cubic Na2WO4 | PBE+D3 | optical dielectric constant 2.84
rhombohedral Sb2Te3 | optB88-vdW | cell volume per atom 34.0 Å³/atom; vs expt.: volume = 31.97 Å³/atom (302 K, diffraction)
tetragonal PtS | HSE06+D3 | lattice parameter a 3.448 Å | unit-cell edge length c 6.051 Å; vs expt.: a = 3.47, c = 6.1 Å (cooperite)
calcite-type VBO3 | vdW-DF3-opt2 | spin magnetic moment of V 1.57 Bohr magnetons
rock-salt SrO (space group Fm-3m) | PBE0 | ΔHf -2.79 eV per atom; vs expt.: formation enthalpy = -590.4 kJ/mol (298 K)
Pb7Bi4Se13 (space group C2/m) | hybrid DFT (HSE06) | cell volume per atom 29.6 Å³/atom; vs expt.: volume = 28.80 Å³/atom (300 K, diffraction)
beta-BeI2 | B3LYP (remark: it relaxed far from the starting structure) | cell volume per atom 41.9 Å³/atom; vs expt.: volume = 33.01 Å³/atom (diffraction)
BaCoF4 (space group Cmc2_1) | DFT-PBEsol | spin magnetic moment of Co 2.46 Bohr magnetons; vs expt.: ordered moment = 3.4 μB (for Co, 4.7 K)
AlB2-type ScB2 (space group P6/mmm) | DFT (LDA) | compression modulus 212 GPa; vs expt.: bulk modulus = 196 GPa (powder, high-pressure X-ray diffraction)
sulvanite Cu3VS4, structure from r2SCAN relaxation | LC-ωPBE | calculated direct band gap 6.99 eV
CsTmZnTe3 (space group Cmcm) | r2SCAN+D3 | lattice parameter a 4.344 Å | b-axis length 16.810 Å | unit-cell edge length c 11.511 Å; vs expt.: a = 4.347, b = 16.712, c = 11.516 Å (153 K, diffraction, on the paper's own axes)
Ba5In4Te4S7 (space group Imm2) | r2SCANh | cell volume per atom 32.2 Å³/atom; vs expt.: volume = 31.43 Å³/atom (293 K, diffraction)
C40 VSi2 | r2SCAN+rVV10 | lattice parameter a 4.523 Å | unit-cell edge length c 6.318 Å; vs expt.: a = 4.571 Å (hexagonal)
ferroelectric SrBi2Nb2O9 | r2SCAN0 | cell volume per atom 13.7 Å³/atom; vs expt.: volume = 13.53 Å³/atom (diffraction)
cubic KNbO3 | revPBE+D3 | lattice parameter a 4.006 Å; vs expt.: a = 4.01 Å (perovskite)
Sr2Bi2O5 (space group Pnma) | hybrid DFT (HSE06) | ΔHf -1.95 eV per atom
hexagonal InN | vdW-DF3-opt2 | cell volume per atom 15.7 Å³/atom; vs expt.: volume = 15.39 Å³/atom (diffraction)
tetragonal BiOBr (space group P4/nmm), cell and ions relaxed in r2SCAN+rVV10 | DD-r2SCANH with spin-orbit coupling | calculated Eg 3.13 eV; vs expt.: band gap = 2.64 eV (PbFCl type)
Ba3MgSb2O9 (space group P63/mmc) | r2SCAN+rVV10 | static εr 16.2; vs expt.: static permittivity = 21.5 (ceramic, at 5.1 GHz)
Cs2AgBiCl6 double perovskite (space group Fm-3m) | vdW-DF2 | polycrystalline shear modulus G 8.73 GPa | Young's modulus (isotropic average) 23.4 GPa | isotropic Poisson's ratio 0.339 | elastic constant C11 39.8 GPa | elastic constant C12 16.5 GPa | elastic constant C13 16.5 GPa; vs expt.: C11 = 42.8 GPa (single crystal, 293 K, Brillouin light scattering), C12 = 21.2 GPa (single crystal, 293 K, Brillouin light scattering)
Tl3VS4 (space group I-43m) | rev-vdW-DF2 | ΔHf -0.65 eV per atom
ilmenite (FeTiO3) | LAK | magnetization M 0.80 μ_B/atom
C15 GdFe2 (space group Fd-3m) | PET-OMat (a learned potential that was trained on PBE), at its own relaxed structure and not DFT's | cell volume per atom 15.9 Å³/atom
perovskite BaSnO3 | BEEF-vdW | elastic constant C33 244 GPa | elastic constant C44 92.0 GPa | elastic constant C66 92.0 GPa
RbAg2SbS4 (space group P3_221), cell and ions relaxed in r2SCAN+rVV10 | an optimally tuned hybrid with spin-orbit coupling | calculated Eg 2.19 eV
SmNbO4 (space group C2/c) | DFT (r2SCAN) | lattice parameter a 7.204 Å | b-axis length 11.203 Å | unit-cell edge length c 5.151 Å | crystallographic angle β 131.66 deg; vs expt.: b = 11.18 Å (powder XRD, on the paper's own axes)
double perovskite Ba2NiWO6 | optB88-vdW | longitudinal velocity of sound 5.53 km s⁻¹ | shear-wave speed 3.04 km s⁻¹ | Debye temperature 425 K
chalcopyrite AgAlTe2 | r2SCANh | calculated Eg 2.25 eV; vs expt.: band gap = 2.27 eV (chalcopyrite, 300 K)
Sm4GaSbS9 (space group Aea2) | PBE0 | lattice parameter a 13.662 Å | b-axis length 14.057 Å | unit-cell edge length c 14.334 Å; vs expt.: a = 13.64, b = 13.983, c = 14.166 Å (293 K, diffraction, on the paper's own axes)
scheelite-type SrWO4, structure from r2SCAN relaxation | QSGW with the vertex | calculated Eg 7.77 eV
brown phase BaNd2CuO5 | DFT-PBE (remark: in its own antiferromagnetic order; 4f moments left out) | magnetization M 0.00 μ_B/atom
MgAl2O4 spinel (space group Fd-3m) | DFT (r2SCAN) | cell volume per atom 9.5 Å³/atom; vs expt.: volume = 9.87 Å³/atom (diffraction)